At the DFT (r2SCAN) level, gallium sesquioxide (Pnma, #62) shows a volume of 10.5 Å³/atom. Experiment gives Ga2O3 (C2/m) a volume of 10.44 Å³/atom (273 K, diffraction). At the DFT (r2SCAN) level, Be2 C2 Si1 (203) (P4₂/nmc, #137) shows a surface energy of 1.87 J/m2. At the DFT (PBEsol) level, Be2 F7 Y1 (Pa3̄, #205) shows a shear modulus of 21 GPa and a Young's modulus of 56 GPa. At the r2SCAN+rVV10, against HSE06's band edges level, a H interstitial (Hᵢ) in germanium(II) telluride (Pnma, #62) shows a defect's deepest level, from the nearer band edge of 0.08 eV, a defect's donor level, below the conduction-band bottom of 0.08 eV, a defect's acceptor level, above the valence-band top of 0.45 eV and a formation energy of interstitial H⁺ at the valence-band top of 0.95 eV. According to r2SCAN+D4, Hf2 S6 Ti1 (P3̄m1, #164) has a shear modulus of 25 GPa and a Young's modulus of 61 GPa. According to r2SCAN+U, schafarzikite-type NiSb₂O₄ has a shear modulus of 22 GPa and a Young's modulus of 59 GPa. According to HSE06 with spin-orbit coupling where it matters, averaged at 300 K, over all directions, Ag2 Al2 Be3 Te8 Zn1 (P4̄, #81) has a mean hole mass in HSE06 of 0.52 mₑ. According to r2SCAN+rVV10, MgCd2Se3 (Cmc21) has a density of 4.88 g/cm³, an energy above competing phases of 8 meV/atom and a cohesive energy of 3.06 eV/atom. At the HSE06 with spin-orbit coupling where it matters, at 300 K level, Be1 Cu2 S3 Se1 Si1 (Pc, #7) (carriers: holes) shows a density-of-states mass of the holes in HSE06 of 1.01 mₑ. At the r2SCAN+rVV10 level, CsRbNi18In16Sb4 (R3m) shows a flatness of the equilibrium shape of 8.18, a share of the equilibrium shape on its main form of face of 82 %, a mean surface energy of the equilibrium shape of 0.34 J/m² and a sphericity of the equilibrium shape of 0.48. According to HSE06 (on a learned potential's structures, which DFT didn't relax again where its forces were small, with any size correction from that potential's own relaxations, and in HSE06's lattice), nickel(II) stannate (R3̄, #148) (remark: here with no correction for the supercell's size) has a migration barrier for O by vacancies along the easiest path, by HSE06 of 1.05 eV. At the DFT (r2SCAN) level, Al6 Nb3 Sc4 Zr1 (101̄1) (P6mm, #183) shows a surface energy of 1.83 J/m2. According to DFT (r2SCAN), Mg5 O15 Ta4 (P1, #1) has a bulk modulus of 174 GPa. At the hybrid DFT (HSE06) level, Be1 S2 Zn1 (Pmn2₁, #31) shows a complexity factor of the holes in HSE06 of 4.6, a hole mass in HSE06, in the lightest direction of 0.28 mₑ, a least vertical distance from the holes' band to the next, near its edge, in HSE06 of 0.15 eV, an assured complexity factor of the holes in HSE06 of 3.4 and an assured density-of-states mass of the holes in HSE06 of 1.45 mₑ. According to DFT (r2SCAN), C3 Mo2 W1 (P6̄2m, #189) has a shear modulus of 268 GPa and a Young's modulus of 649 GPa. At the hybrid DFT (HSE06) level, La3ThW6O24 (P-1) shows an energy of formation of -2.68 eV/atom.